DFT results

| crystal | symmetry | case | theory | atomic volume [Å³ per atom] | expt. |
|---|---|---|---|---|---|
| intermetallic Lu5YNiCu3 | Cm | - | DFT-r2SCAN | 21.8 | - |
| Al3BS6 | C2 | - | DFT-r2SCAN | 19.4 | - |
| SnCl3 (tin chloride) | C2 | - | r²SCAN+rVV10 | 29.1 | - |
| MoS4 (molybdenum tetrasulfide) | R-3 | - | DFT-r2SCAN | 24.4 | - |
| Hf3V2Si3C | P63/mcm | - | r²SCAN+rVV10 | 14.3 | - |
| Pt4Al5Si3 (platinum aluminum silicide) | I-42m | - | DFT-r2SCAN | 16.5 | - |
| FeRhIr4 | P4/mmm | - | DFT-r2SCAN | 13.8 | - |
| YAu9 | P4/m | no spin | DFT-r2SCAN | 18.4 | - |
| Ba2NiVS6 (barium nickel vanadium sulfide) | P-3m1 | - | DFT-PBEsol | 20.5 | - |
| HfTiCCl2 | P-3m1 | - | r²SCAN+rVV10 | 16.6 | - |
| Tl4TiO4 (thallium titanium oxide) | I41/a | - | DFT-r2SCAN | 25.0 | - |
| KMnSb | P4/nmm | - | r²SCAN+rVV10 | 28.9 | volume 29.00 Å³/atom (diffraction) |
| CsK2Au3Sb2 (cesium potassium gold antimonide) | R-3m | - | r²SCAN+rVV10 | 31.1 | - |
| Sb5Te4 | C2/m | - | DFT-r2SCAN | 33.1 | - |
| Na2Al2O(BO3)2 | P312 | - | DFT-r2SCAN | 11.8 | Na2Al2O(BO3)2 (P-31c): volume 11.78 Å³/atom (diffraction) |
| intermetallic NaHg | I213 | - | DFT-r2SCAN | 24.8 | NaHg (Cmcm): volume 25.26 Å³/atom (diffraction) |
| HfS2 (hafnium disulfide) | Pnma | - | r²SCAN+rVV10 | 22.3 | - |
| PdS (palladium sulfide) | P42/mmc | - | r²SCAN+rVV10 | 18.6 | PdS (P42/m): volume 17.08 Å³/atom (diffraction) |
| Sr2CeO4 (distrontium cerate) | Pbam | - | DFT-r2SCAN | 16.3 | - |
| intermetallic LiCa2Pt2 | Immm | - | DFT-PBEsol | 20.3 | - |
| ordered Rb0.5K0.5SnF3 | R3 | - | DFT (LDA) | 18.1 | - |
| BaCdCl4 (barium cadmium chloride) | I41/a | - | r²SCAN+D3 | 29.4 | - |
| intermetallic ScCuZn2 | Fm-3m | - | DFT-r2SCAN | 14.9 | - |
| Li2ThAs2 | P-3m1 | - | DFT-HSE06 | 22.1 | - |
| ordered In0.5Ga0.5Se0.5S0.5 | P-3m1 | - | rev-vdW-DF2 | 25.9 | - |
| intermetallic TiCo2Rh | P4/mmm | - | DFT-r2SCAN | 12.7 | - |
| RbKSn4 | F-43m | - | DFT-r2SCAN | 31.8 | - |
| Ba3BiN (barium bismuth nitride) | R3m | - | r²SCAN+rVV10 | 33.5 | - |
| Ba2PbB6O12 | R-3c | - | DFT-r2SCAN | 13.4 | - |
| Ba2SrI6 (barium strontium iodide) | Immm | - | r²SCAN+rVV10 | 45.2 | - |
| Cs3BeIBr4 | I4/mcm | - | r²SCAN+rVV10 | 38.5 | - |
| InCrSn2Se6 (indium chromium tin selenide) | P-31m | - | r²SCAN+rVV10 | 26.6 | - |